{"formula": "trigonal ordered Mg0.2Zn0.8O", "sg": "P3m1", "xc": "r²SCAN", "calculated band gap [eV]": 1.46, "experimental value": "Mg0.2Zn0.8O (alloy, wurtzite, P63mc): optical gap 3.75 eV (film, 300 K, nominal composition, Mg fraction 0.1725 by EDX, Tauc plot of absorption)"}
{"formula": "monoclinic PN9S (1 0 -2)", "sg": "P2_1/c", "xc": "r²SCAN+rVV10", "specific surface energy [J/m^2]": 0.13}
{"formula": "monoclinic Y2TaC2", "sg": "C2/c", "xc": "r²SCAN", "theoretical density [g cm⁻³]": 7.34, "energy above the convex hull of competing phases [meV atom⁻¹]": -13, "cohesive energy per atom [eV/atom]": 6.84, "D(E_F) [per eV per atom]": 0.39}
{"formula": "trigonal ordered AlSe0.5S0.5", "sg": "P3m1", "xc": "an optimally tuned hybrid with spin-orbit coupling", "calculated band gap [eV]": 1.15}
{"formula": "triclinic BiTaO4", "sg": "P-1", "xc": "HSE", "calculated band gap [eV]": 4.20, "experimental value": "band gap 2.77 eV (powder, UV-visible diffuse reflectance)"}
{"formula": "monoclinic Al2Te4O11", "sg": "P2_1", "case": "no spin", "xc": "r²SCANh", "volume [Å³/atom]": 14.2}
{"formula": "hexagonal SrAl5 (10-12)", "sg": "P6/mmm", "xc": "r²SCAN+rVV10", "work function φ [eV]": 3.70}
{"formula": "hexagonal GdYO2", "sg": "P6_3/mmc", "case": "Vac_O⁰ center", "xc": "r²SCAN", "ΔM_tot per vacancy [μB]": 1.57}
{"formula": "tetragonal Pd3Cu2 (1 0 5)", "sg": "P4/mmm", "xc": "r²SCAN", "work function φ [eV]": 5.06}
{"formula": "tetragonal La2Mg2GeO7", "sg": "P-42_1m", "xc": "an estimate of Ce³⁺'s light (r²SCAN+U ΔSCF and a learned potential's force constants)", "estimated Stokes shift of the Ce³⁺ emission [eV]": 0.41, "estimated FWHM of each of the two Ce³⁺ emission bands at 300 K [meV]": 261}
{"formula": "Ag12Al11AsSe12S12", "sg": "P1", "xc": "r²SCANh", "bandgap calculated with spin–orbit coupling (SOC) [eV]": 2.32, "theoretical density [g cm⁻³]": 4.50, "energy above the convex hull of competing phases [meV atom⁻¹]": 34}
{"formula": "orthorhombic Ti3Nb2B6", "sg": "Cmmm", "xc": "r²SCAN", "formation energy [eV/atom]": -0.94}
{"formula": "rhombohedral Sc4SbS3", "sg": "R-3m", "xc": "r²SCAN+rVV10", "B_0 [GPa]": 97}
{"formula": "Ag8Zn3NiSc4F28", "sg": "P-1", "case": "(01-1) surface", "xc": "r²SCAN", "remark": "may be polar", "specific surface energy [J/m^2]": 0.59}
{"formula": "CaNdIn", "sg": "P63/mmc", "xc": "r²SCAN", "B_0 [GPa]": 43}
{"formula": "telluronevskite (Bi3TeSe2)", "sg": "P-3m1", "xc": "r²SCAN+rVV10", "shear modulus μ [GPa]": 19, "Young's modulus (Y) [GPa]": 47}